According to HSE06, IrBi2 (C2/m) has a calculated energy gap of 0.00 eV. In experiments on IrBi2 (monoclinic, P21/c), the band gap is 0 eV (a metal, no gap).
At the PBEsol level, MnFePtNi (Imm2) shows a lattice parameter a of 3.615 Å, a cell parameter along the b axis of 3.663 Å and a unit-cell parameter c of 7.294 Å.
According to r2SCAN, a CrNi5Zn4(110) slab (P4/mmm, tetragonal) (5.5 Å film) (remark: doubtful: the cells may be in different spin or electronic states, so their differences needn't come from the stated change) has an average distance from each atom to its closest neighbor of 2.447 Å, an extent of the slab's atomic coordinates along the surface normal of 4.072 Å and a shortest interatomic distance d_min of 2.385 Å.
At the PBEsol+D3(BJ) level, a LiCaGaF6(11-20) slab (P312, trigonal) (10.2 Å film) shows a conduction band minimum below the vacuum level of 3.13 eV.
According to HSE06, a SrSn5Te6(010) slab (C2/m, monoclinic) (13.5 Å film) (remark: doubtful: it includes the strain energy of another functional's geometry) has an E_surf of 0.25 J m-2.
According to LDA, a SrPdSb(100) slab (I4_1md, tetragonal) (4.5 Å film) has a vacuum work function of 3.37 eV.
According to PBEsol, an In3GaP2Sb2(11-20) slab (R3m, rhombohedral) (4.3 Å film) has an ionization potential (IP) of 5.11 eV.
According to BEEF-vdW, Sc3Ag2Ga4 (C2/m) has a calculated energy gap of 0.00 eV.
At the SOGGA level, the (10-11) surface of V4Cr2Mn3 (P-3m1) (12.6 Å film) shows a N(E) within ~0.2 eV of EF of 0.867 states/eV per atom.
According to HSE03+SOC, the (010) surface of RbSr2TaO5 (Immm) (12.5 Å film) has an ionization potential (IP) of 5.59 eV.
At the r2SCAN+D3(BJ) level, the Ca_Ta defect (site 2 of 2) in 6R-TaSe2 (1 in 8) shows a N(E) within ~0.4 eV of EF of 0.436 states/eV per atom.
At the MS0 level, the Ni_Fe defect in RbFeS2 (Immm, orthorhombic) (1 in 8) (remark: doubtful: it includes the strain energy of another functional's geometry) shows a substitutional energy of 0.99 eV.
According to r2SCAN, Hf2Ir2Co2ZnIn (P-4m2, tetragonal) (remark: doubtful: it includes the strain energy of another functional's geometry) has an alloy formation enthalpy from the F-43m parent compounds HfIrCoIn and HfIrCoZn of 2.778 meV/atom.
According to MACE-MPA-0 (machine-learned potential), an YNbSi(100) slab (P4/nmm, tetragonal) (9.9 Å film) has an E_surf of 1.59 J m-2.
At the LDA level, a film, in (100) orientation, of BaPt4Si4 (about 13 Å thick (on the ordered crystal's own axes), with Pd for the outermost Pt) shows a N(E) within ~0.2 eV of EF of 0.337 states/eV per atom.
According to HSE06, the (100) surface of Al3AsSb2 (I-4m2) (6.4 Å film) has an ionization potential (IP) of 5.32 eV.
According to PBEsol, YCo2Zn (R3m) has an aggregate compressional wave velocity VP of 4.863 km/s, a S-wave velocity of the polycrystalline material of 2.604 km/s and a Debye temperature from elastic wave velocities of 341.1 K.
According to PBEsol, Hf3ZrO8 (I-42m, tetragonal) has a cell volume per atom of 10.9 A^3/atom.
According to HSE06, NpOs2Si2 (I4/mmm, tetragonal) has a N(E) within ~0.2 eV of EF of 0.407 states/eV per atom, a DOS spin polarization near EF of 3.43 % and a highest spin magnetic moment among all atomic sites of 3.617 μB.
At the PBEsol level, the Zn_Al defect in Cu2AlBS4 (I-4, tetragonal) (1 in 4) shows a substitutional energy of 1.30 eV.
At the LDA level, the neutral V_Mg defect (site 1 of 2) in Mg2Cd4SeTe5 (Pmm2, orthorhombic) (24-atom cell) (remark: doubtful) shows a net magnetic moment of the simulation cell (spin only) of 0.282 μB and a highest spin magnetic moment among all atomic sites of 0.065 μB.
According to HSE06, the neutral P_Br defect in Zn2PBr (I-42d, tetragonal) (32-atom cell) (remark: doubtful: a missing or small moment may come from starting with too little spin, or none) has a calculated largest eigenvalue gap in the neighborhood of the Fermi level of 2.447 eV, a net magnetic moment of the simulation cell (spin only) of 0.000 μB and a highest spin magnetic moment among all atomic sites of 0.000 μB.
At the HSE12+SOC level, a film, in (010) orientation, of OsTe2 (about 13 Å thick, with Se for the outermost Te) shows a calculated min. direct gap of 0.995 eV.
According to r2SCAN+SOC, the neutral V_Nb defect (site 2 of 2) in Nb4AuZnC2 (P-6m2, hexagonal) (32-atom cell, from the pure elements) (remark: doubtful: it includes the strain energy of another functional's geometry) has a formation enthalpy of 3.76 eV.
According to PBEsol, Ba2CuZnO4 (P4/mmm, tetragonal) has a lattice parameter a of 3.848 Å and a unit-cell parameter c of 9.201 Å.
According to rVV10, a neutral Te-on-Pd antisite in TiPdTe4 (P-3m1) (24-atom cell, from the pure elements) has a formation enthalpy of 1.73 eV.
At the r2SCAN level, the (100) surface of MgCu2SiSe4 (I-42m) (14.2 Å film) shows an average distance from each atom to its closest neighbor of 2.324 Å, an extent of the slab's atomic coordinates along the surface normal of 14.42 Å and a shortest interatomic distance d_min of 2.210 Å.
At the PBEsol level, Mn2Fe5Co (R3m) shows a lowest optical-branch frequency at the BZ center (negative for an imaginary mode) of 82.22 cm⁻¹.
According to HSE06, hexagonal Gd2O2S (P-3m1) has a highest spin magnetic moment among all atomic sites of 6.932 μB. In experiments on Gd2O2S (P-3m1), the ordered moment is 6.78 μB (powder, for Gd, 1.8 K, magnetisation plateau above 12 T).
According to r2SCAN+D3(BJ)-ATM, LaScZn8Ga4 (C2/m, monoclinic) has a cell volume per atom of 16.9 A^3/atom.
According to PBEsol, a La4PdZn(101) slab (P4/mcc, tetragonal) (9.3 Å film) has a N(E) within ~0.2 eV of EF of 1.360 states/eV per atom.
According to HSE06, the neutral V_Sn defect (site 2 of 2) in MgZnSn3O8 (Cm, monoclinic) (26-atom cell) has a calculated E_LUMO − E_HOMO of 1.335 eV, a net magnetic moment of the simulation cell (spin only) of 4 μB and a highest spin magnetic moment among all atomic sites of 0.754 μB.